Calculated properties

At the GGA-PBE level, Sr2BiTaO6 (#123) shows a DOS within ~0.2 eV of EF of 0.111 states/eV per atom.
According to rev-vdW-DF2, Cr2OSeBr2 (#25) has an E_f of -0.88 eV/atom.
At the PW91 level, CdCu3O4 (#156) shows a net spin moment of 0.03 μB per atom.
At the GGA-PBEsol level, β-cristobalite SiO2 (I-42d) shows a mean atomic volume of 15.1 A^3/atom. In the lab, SiO2 (P3221) shows a volume of 12.54 Å³/atom (diffraction).
At the GGA-PBEsol level, θ-aluminum oxide (+2% [001] uniaxial strain, lateral dimensions fixed) shows a nearest-neighbor distance averaged over all atoms of 1.802 Å, a distance from oxygen to the closest atom in its first coordination shell of 1.766 Å and a longest O bond length in the first coordination shell of 2.014 Å.
At the GGA-PBEsol level, spinel tin nitride (#227) shows a computed minimum direct energy gap of 0.489 eV. Experiment gives it a band gap of 1.6 eV (γ, spinel, direct, approximate).
At the EAM (force field) level, Fe3PtNi4 (#166) (under biaxial strain of +2.25% in the (0001) plane, other dimensions fixed) shows a strain energy of 13.42 meV/atom and a mean in-plane stress (negative in compression) of 7.861 GPa.
According to GGA-PBEsol, rock-salt indium nitride (#225) (under biaxial strain of +0.8% in the (001) plane) has a min. optical phonon freq. at Γ (imag. as negative) of 243.7 1/cm.
At the CHGNet 0.3.0 (machine-learned potential) level, SnGe2Se2Te (#156) ([11-20] axis strained uniaxially by -0.75%) (remark: doubtful: it relaxed to a cell whose proportions differ from the given one's by over 8%) shows a mean atomic volume of 26.9 A^3/atom.
According to GGA-PBEsol, Rb2InGaSe4 (#121) has a GH of 13.04 GPa, a VRH-averaged elastic modulus E of 32.92 GPa, an elastic modulus C11 of 39.79 GPa, an elastic modulus C12 of 11.50 GPa and an elastic modulus C13 of 8.81 GPa.
According to GGA-PBE, Fe5Co2PdNi2 (#123) (under 2 GPa pressure) has a lattice parameter along the a axis of 2.969 Å, a c of 13.56 Å, a density of 8.627 g/cm³, a nearest-neighbor distance averaged over all atoms of 2.477 Å, a distance from palladium to the closest atom in its first coordination shell of 2.636 Å and a longest Pd bond length in the first coordination shell of 2.969 Å.
At the rigid-ion Morse (force field) level, MgSn2O5 (Cmcm) shows a mean atomic volume of 13.0 A^3/atom.